Calculated properties

AlB₂InO₆ in R3̄ / a fit to the RPA's screening (on r2SCAN's bands) / range-separation parameter of the model dielectric function: 1.51 Å⁻¹
Cu3V2O8 in P21/c / r2SCAN+U / cell volume per atom: 11.5 Å3/atom [observed: volume = 11.40 Å³/atom (diffraction)]
CrSSe in C2/m / r2SCAN+rVV10 / mass per unit volume: 4.65 g/cm³ / ΔE vs. competing phases: 121 meV atom⁻¹ / cohesive energy (E_coh): 3.87 eV per atom / Fermi-level density of states: 0.52 per eV per atom
BaMn4F12 in P4/mmm / r²SCAN / net magnetic moment μ: 1.06 μ_B/atom